Calculated properties

We ran BLYP on La₂RhPt₃Sn₄ (P4̄m2) (at 6 GPa) and found that its average volume per atom is 23.1 Å^3/atom. As measured, unstrained CuMnO2 (C2/m) has a volume of 11.38 Å³/atom (diffraction). When CuMnO₂ (P1̄) (+1% uniaxial deformation along [100]) is calculated with DFT (r2SCAN), the average volume per atom is 11.5 Å^3/atom. As measured, Fe2B (I4/mcm) has a saturation moment per atom of 1.27 μB (CuAl2 type). When Fe2B (I4/mcm) is calculated with PBEsol+SOC, the net magnetization is 1.09 Bohr magnetons per atom. We ran PET-OMAD-S (machine-learned potential) on In₂Ga₂PSb₃ (P4mm) and found that its enthalpy of formation is 0.08 eV per atom.